Calculations on O6V2Zn in Amm2 with MACE-MPA-0 (machine-learned potential) yield a volume of 15.8 Å³ per atom. Measurements on O6V2Zn (C2) find a volume of 11.07 Å³/atom (diffraction).
With EAM (force field), we obtain for Al2CoFe4 in R-3m a volume of 12.5 Å³ per atom.
With r²SCAN, we obtain for GaMn2Mo in P4/mmm (remark: doubtful) a volume of 14.6 Å³ per atom.
With PBEsol, we obtain for AlN in Fm-3m a volume of 8.3 Å³ per atom. Experiment gives AlN (P63mc) a volume of 10.43 Å³/atom (diffraction).
Calculations on MgAg3ZnGa in P21/m with r²SCAN yield a volume of 17.0 Å³ per atom.
Calculations on Nb5Ta4Ti in P4/mmm with PET-OMat-S (machine-learned potential) yield a volume of 18.1 Å³ per atom.
Calculations on Sb2SnZn in I-42d with sX-LDA yield a volume of 30.6 Å³ per atom.
Calculations on Na2SSe in P63mc with r²SCAN yield a volume of 23.6 Å³ per atom.
Calculations on Au6CrPd2 in C2/m with MACE-MPA-0 (machine-learned potential) (remark: not the ground state) yield a volume of 17.1 Å³ per atom.
With PET-MAD-S 1.6 (machine-learned potential), we obtain for Al2InTi3 in P4/mmm a volume of 17.1 Å³ per atom.
With PET-MAD-S 1.6 (machine-learned potential), we obtain for BaTa2Se6 in C2/m a volume of 30.6 Å³ per atom.
Calculations on Ca2LaYGa4Ge4 in C2/m with MACE-MPA-0 (machine-learned potential) yield a volume of 22.9 Å³ per atom.
With PBEsol, we obtain for CoIr3P4Sb4 in P1 a volume of 17.8 Å³ per atom.
With PBEsol, we obtain for BaMg2S3 in Immm a volume of 22.5 Å³ per atom.
With r²SCAN, we obtain for GdO3Sc in P21/m a volume of 14.0 Å³ per atom. In experiments on GdO3Sc (Pnma), the volume is 12.47 Å³/atom (diffraction).
Calculations on NbO10V3 in P1 with SevenNet-0+D3(BJ) (machine-learned potential) yield a volume of 10.9 Å³ per atom.
Calculations on Hf2TiN in Immm with r²SCAN yield a volume of 16.2 Å³ per atom.
Calculations on TaSnSe2 in P63/mmc with PET-OMat-S (machine-learned potential) yield a volume of 24.1 Å³ per atom.
Calculations on LaNbO4 in Cmc21 with r²SCAN+D3(BJ) yield a volume of 13.5 Å³ per atom. Experimentally, LaNbO4 (C2/c) has a volume of 13.85 Å³/atom (diffraction).
Calculations on AlGa2HfZn3 in C2/m with PBEsol yield a volume of 17.5 Å³ per atom.
With SevenNet-0 (machine-learned potential), we obtain for AsC2SeZr4 in P-6m2 a volume of 16.7 Å³ per atom.
Calculations on AlCl10H4In in P1 with rev-vdW-DF2 yield a volume of 23.2 Å³ per atom.
With PBEsol, we obtain for Co5NiPt2 in Amm2 a volume of 11.7 Å³ per atom.
Calculations on MoSiTa in Pnma with PBEsol yield a volume of 15.2 Å³ per atom.
Calculations on Sr2SbBr in I41/amd with HSE06 yield a volume of 36.8 Å³ per atom.
With PET-OMAD-S (machine-learned potential), we obtain for HgLiTe2Tl in C2/m a volume of 29.6 Å³ per atom.
With PET-OMAD-S (machine-learned potential), we obtain for La4Ga3Al in Pmm2 a volume of 27.1 Å³ per atom.
With rev-vdW-DF2, we obtain for Ga4In2S3Se2Te in Cm a volume of 25.9 Å³ per atom.
With r²SCAN, we obtain for Ag3RbTe2 in C2/m a volume of 36.6 Å³ per atom.
Calculations on CuFSSr in P4/nmm with r²SCAN+D4 yield a volume of 16.6 Å³ per atom. Measurements on CuFSSr (P4/nmm) find a volume of 16.94 Å³/atom (diffraction).
With PBEsol, we obtain for SiSn in I213 a volume of 22.8 Å³ per atom.
Calculations on C2GaHf4In in C2/m with PET-OMat-S (machine-learned potential) yield a volume of 17.2 Å³ per atom.